According to r2SCAN+rVV10, orthorhombic K2SnBi intermetallic (Pbcm) has a density of 4.63 g/cm³, an energy above competing phases of -26 meV/atom, a cohesive energy of 2.42 eV/atom and a states at Fermi level of 0.17 per eV per atom.

At the DFT (r2SCAN) level, GdAg3Se3 (R-3) shows a magnetic moment of 0.0 μB per atom.

At the r2SCAN+rVV10 level, the (010) orthorhombic Zn2SnSiN4 surface (Pmn21) shows an ionization energy of 5.4 eV.

According to a learned potential (on structures that it relaxed and DFT didn't), orthorhombic Gd2HfO5 (gadolinium hafnium oxide) (Cmcm) (ion: Li, by: interstitial, directions: 1) has a migration barrier for interstitial Li along the easiest path, by a learned potential of 0.80 eV.

According to DFT (r2SCAN), the (010) surface of LiNdGeO4 (Pbcn) has a surface energy of 1.1 J/m².

At the DFT (r2SCAN) level, AgPS (Pbcn) shows a volume of 21 Å³ per atom.

According to r2SCAN+rVV10, the (320) orthorhombic BaZnGeSe4 surface (Ama2) (remark: may be polar) has a surface energy of 0.5 J/m².

According to DFT (r2SCAN), trigonal BaMg2Bi2 intermetallic (P-3m1) has a formation energy of -0.8 eV per atom.

At the DFT (r2SCAN) level, tetragonal MnRu5Ga4 intermetallic (P4/mmm) shows a shear modulus of 111 GPa and a Young's modulus of 285 GPa.

At the DFT (r2SCAN) level, the (110) surface of tetragonal Fe4Al3Ge (iron aluminum germanide) (P4/mmm) shows a work function of 4.5 eV.

At the DFT (r2SCAN) level, orthorhombic Mg2Pd5Cu intermetallic (Pbam) shows an adsorption energy of H by r2SCAN of -0.69 eV, an adsorption energy of S by r2SCAN of -1.595 eV and an adsorption energy of H less that of S by r2SCAN of 0.91 eV.

According to r2SCANh, monoclinic MnSn7Nb8O28 (manganese tin niobium oxide) (C2) (remark: the magnetic order is undecided) has a largest atomic moment of 4.17 μB and a magnetisation of 0.09 T.

At the r2SCAN+rVV10 level, tetragonal Mg2Ti2O5Cl2 (I4/mmm) shows a volume of 15 Å³ per atom.

At the DFT (r2SCAN) level, cubic Ba2CoMoO6 (barium cobalt molybdenum oxide) (Fm-3m) shows a largest atomic moment of 2.60 μB, a magnetisation of 0.00 T and a lead of parallel spins over the best other order of -16 meV per magnetic atom. Measurements on Ba2CoMoO6 (Fm-3m) find an ordered moment of 2 μB (for Co, 4 K, neutron diffraction).

At the DFT (r2SCAN) level, the (10-17) surface of rhombohedral Ti2Mo2C3 (titanium molybdenum carbide) (R-3m) shows a work function of 4.2 eV.

According to r2SCAN+rVV10, orthorhombic Ce3Au6Sn5 intermetallic (Pmmn) (remark: the magnetic order is undecided) has a largest atomic moment of 1.06 μB, a magnetisation of 0.04 T, a size of the spin polarisation at Fermi level of 3 % and a lead of parallel spins over the best other order of -7 meV per magnetic atom.